formula; space group; system; experiment; theory; remark; result
ordered Sc0.5In0.25Al0.25N; Pm; -; -; HSE06; -; calculated smallest direct gap 3.169 eV
K2NaP; F-43m; -; -; PBE0-1/3; -; calculated smallest direct gap 2.792 eV
PtTeO4; I-4; -; -; optB86b-vdW; -; calculated smallest direct gap 0.515 eV
CdSO4; Cmcm; on the lattice of MgSO4; -; MS2; -; calculated smallest direct gap 4.846 eV
cubic CaZrF6; -; -; -; HSE06; -; calculated smallest direct gap 9.319 eV
Y2CS; R3m; -2.25% biaxial strain in the (11-20) plane; -; HSE06; -; calculated smallest direct gap 0.966 eV
NaInSe2; P-3m1; -1% biaxial strain in the (0001) plane; -; HSE06; -; calculated smallest direct gap 2.113 eV
K2NaTa3O9; P-3m1; -; -; MN15-L; -; calculated smallest direct gap 3.163 eV
LaLuS3; Pnma; -; -; HSE06; -; calculated smallest direct gap 3.467 eV
Cs3TaS2Se2; Fmm2; -; -; HSE06; -; calculated smallest direct gap 3.419 eV
ordered Mg0.25Cd0.5Zn0.25Se; Pm; at 2 GPa; -; HSE06; -; calculated smallest direct gap 2.182 eV
Pb3CdSTe3; Amm2; on the lattice of Pb3ZnSTe3; -; WC; -; calculated smallest direct gap 0.484 eV
Al4InNPAs3; Cm; on the lattice of Al4GaNPAs3; -; AM05; -; calculated smallest direct gap 0.885 eV
AuInS2; P-4m2; -; -; HSE06; -; calculated smallest direct gap 0.240 eV
RbScO2; I-42d; on the lattice of RbAlO2; -; HSEsol; -; calculated smallest direct gap 5.905 eV
InGaAl2P4; P-42m; -; -; HSE06; -; calculated smallest direct gap 2.342 eV
GaN; -; +1.5% shear strain between [0001] and [1-100]; unstrained GaN (P63mc): band gap 3.39 eV (300 K); M06-SX; -; calculated smallest direct gap 3.551 eV
CdAgPO4; I-4; -; -; HSE06; -; calculated smallest direct gap 3.598 eV
In2AlAs3; P63mc; -; -; HSEsol; -; calculated smallest direct gap 0.903 eV
Ca3Cd2Cu2As4; P-3m1; -2.25% biaxial strain in the (11-20) plane, other dimensions held; -; LDA; doubtful: the gap is so narrow that the bands may be crossed or inverted; calculated smallest direct gap 0.172 eV
AuSnAs; R3m; -; -; PBEsol; -; calculated smallest direct gap 0.818 eV
TlK4CuO2S; P4/mmm; -; -; HSE06; -; calculated smallest direct gap 2.617 eV
RbRhTe2; P-3m1; -; -; LDA; -; calculated smallest direct gap 0.809 eV
KBO2; I-42d; -; -; HSE06; -; calculated smallest direct gap 8.283 eV
ordered Mg0.4Cd0.4Hg0.2Se; Imm2; -; -; r²SCAN; -; calculated smallest direct gap 1.434 eV
Ba4CaTe5; I4/mmm; -; -; TASK; -; calculated smallest direct gap 2.920 eV
LiF; Fm-3m; +1.6% biaxial strain in the (110) plane, other dimensions held; unstrained LiF (Fm-3m): band gap 14.2 eV; HSE06; -; calculated smallest direct gap 11.14 eV
ordered Cd0.4Zn0.6S0.4Te0.6; R3m; at 0.5 GPa; -; PBEsol; doubtful: the gap is so narrow that the bands may be crossed or inverted; calculated smallest direct gap 0.043 eV
TiZr3SSe7; P3m1; -; -; HSEsol; -; calculated smallest direct gap 0.858 eV
cubic diamond (C); -; +2.25% shear strain between [001] and [110]; unstrained C (Fd-3m): smallest direct gap 7.3 eV (ultraviolet reflectance with Kramers-Kronig analysis); HSE06; -; "calculated smallest direct gap 6.656 eV; energy relative to the unstrained cell 5.355 meV/atom; shear stress 13.69 GPa"
CaAl2Si2-type BaMg2As2; -; -; -; DD-RSH-CAM; -; calculated smallest direct gap 2.139 eV
Rb2SrMgBi2; P-4m2; on the lattice of Cs2SrMgBi2; -; HSE06; -; calculated smallest direct gap 0.831 eV